Calculated properties

Compound; Symmetry; Case; Theory; Remark; Result; lab value
TiMn2; Fd-3m; Fe substituting for Mn, 1 in 16; r2SCAN; doubtful; substitution energy -1.4 eV; -
RuMoNb6; I4/mmm; -; SevenNet-0 (machine-learned potential); -; "elastic constant C44 9.88 GPa; Poisson's ratio (Hill average) 0.462; longitudinal speed of sound in a polycrystal 5.122 km/s; transverse speed of sound in a polycrystal 1.355 km/s; elastic Debye temperature 177.6 K"; -
ordered Mg0.25Zn0.75O; Cmcm; V_Zn^{0} center (site 1 of 2), 32-atom cell; vdW-DF-cx; -; "calculated widest gap near the Fermi level 1.713 eV; calculated gap between filled and empty levels 0.000 eV"; Mg0.25Zn0.75O (alloy, wurtzite, P63mc): band gap 3.8 eV (film, 300 K, optical absorption)
MoCu; P4/mmm; (110) surface, 7.2 Å film; r2SCAN+rVV10; -; calculated band gap 0.0 eV; -
ordered MoS0.5Te1.5; C2/m; two-dimensional crystal, 4 layers; r2SCAN; -; electron affinity 3.8 eV; -
PdCo4(11-20) surface; R-3m; 7.6 Å film; HSEsol; doubtful: the cells may be in different spin or electronic states, so their differences needn't come from the stated change; "density of states within about 0.2 eV of the Fermi level 0.224 states/eV per atom; spin polarisation near the Fermi level 6.84 %; largest spin moment on one atom 2.256 μB"; -
Al4Ag3Cu2; Fmm2; -; WC; -; calculated band gap 0.0 eV; -
CoRhLa6; R-3; -; PBEsol; -; bulk modulus 36 GPa; -
TiNb7; I4/mmm; (100) surface, 4.6 Å film; HSE06; doubtful; density of states within about 0.2 eV of the Fermi level 0.967 states/eV per atom; -
GaCo3Mg2(10-10) surface; P63/mmc; 12.6 Å film; HSE06; -; calculated band gap 0.0 eV; -
Hg2Al10NbTaTi2; Pmm2; close pair; r2SCAN; -; "density of states within about 0.4 eV of the Fermi level 0.464 states/eV per atom; interaction energy of the pair (negative for attraction) -0.809 eV"; -
ordered Hf0.75Ti0.25O2; Pm; N_O center (site 4 of 8), 1 in 32; PBEsol; -; "net spin moment of the cell 1 μB; largest spin moment on one atom 0.572 μB"; -